Computed values

rhombohedral Ca₂LaFeO₆ (R-3), biaxially strained by -3.6% in the (0001) plane | PBE | net magnetic moment 0.30 μB per atom
fct FePt | LDA | net magnetic moment 1.59 μB per atom [measured: net moment 1.7 μB/atom]
TiNbO4 (I-4m2), +3.6% biaxial strain in the (001) plane | RPBE | net magnetic moment 0.10 μB per atom
orthorhombic LiLaVAs₂ (Pmmm), ferromagnetic configuration | LDA | net magnetic moment 0.34 μB per atom
tetragonal ScCoO₃ (P4mm), at 3 gigapascals | PBEsol | net magnetic moment 0.36 μB per atom
rhombohedral Li₂CuMn₃O₈ (R-3m) | r2SCAN | net magnetic moment 0.71 μB per atom
hexagonal MnNiP (P-62m) | PBE+rVV10L | net magnetic moment 0.78 μB per atom
MgCrNiO4 (Pmmn) | PBE+U | net magnetic moment 0.57 μB per atom
rhombohedral CoAl (R-3m) | r2SCAN | net magnetic moment 0.67 μB per atom
HfCoSi (F-43m), on the lattice of VCoSi | r2SCAN (remark: doubtful) | net magnetic moment 0.30 μB per atom
rhombohedral TiPS₃ (R-3), biaxially strained by -2% in the (0001) plane | PBE+D3(BJ) | net magnetic moment 0.13 μB per atom
tetragonal Ti₂CoCu (P4/mmm), [100]–[001] shear strain: +6.75% | PBEsol (remark: doubtful) | net magnetic moment 0.08 μB per atom
pyrophanite (MnTiO₃) (R-3), +1% axial strain in the [0001] direction | PBEsol | net magnetic moment 0.00 μB per atom
tetragonal Li₂VSe₂ (P-4m2) | PBE | net magnetic moment 0.60 μB per atom
monoclinic K₂LiFe₃F₁₂ (C2/m) | PBE+U | net magnetic moment 0.28 μB per atom
orthorhombic Li₂CaCoF₇ (Ima2) | r2SCAN | net magnetic moment 0.00 μB per atom
TiCo2Al (P4/mmm) | PBE | net magnetic moment 0.26 μB per atom [measured: TiCo2Al (Fm-3m): saturation moment per atom 0.177 μB (at 4.2 or 5 K)]
Mn3CdZn2 (Cmmm) | r2SCAN | net magnetic moment 1.93 μB per atom
rhombohedral CaB₂CrO₆ (R-3) | PBE+U | net magnetic moment 0.20 μB per atom
Sr3RuFeO6 (R-3c) | r2SCAN | net magnetic moment 0.55 μB per atom
tetragonal Sr₂TiRuO₆ (P4/mmm), at 1.5 gigapascals | HSE06 | net magnetic moment 0.20 μB per atom
rhombohedral CrVO₃ (R32) | revTPSS | net magnetic moment 0.00 μB per atom
trigonal CoAgCu (P3m1), -4.5% biaxial strain parallel to (0001), zero out-of-plane strain | PBEsol | net magnetic moment 0.00 μB per atom
hexagonal Ni₄SiO₇ (P6₃) | r2SCAN | net magnetic moment 0.00 μB per atom
cubic Mn₄N (Pm-3m), biaxially strained by +2.4% in the (111) plane | PBE (remark: doubtful) | net magnetic moment 0.29 μB per atom [measured: unstrained Mn4N (Pm-3m): saturation moment per atom 0.2 μB (0 K)]
tetragonal La₂Co₂AlAs (P4mm), biaxially strained by +1.5% in the (001) plane | PBEsol | net magnetic moment 0.18 μB per atom
B2 CoFe (Pm-3m), +1% biaxial strain in the (001) plane | PBE | net magnetic moment 2.27 μB per atom [measured: unstrained CoFe (ordered CsCl type, Pm-3m): saturation moment per atom 2.5 μB (298 K, atomically ordered, approximate value)]
tetragonal CrHfCN (P4/mmm) | PBEsol | net magnetic moment 0.54 μB per atom
CdNiS2 (R3m) | r2SCAN | net magnetic moment 0.44 μB per atom
rhombohedral Ru₂CoNiPt₄ (R-3m), using the Ru₂CoNiAl₄ cell parameters | PBE | net magnetic moment 0.36 μB per atom
monoclinic V₂TaNbO₈ (C2/m), +1.5% axial strain in the [100] direction | PBE | net magnetic moment 0.33 μB per atom
stannite-type Cu₂MnSnSe₄ | r2SCAN | net magnetic moment 0.62 μB per atom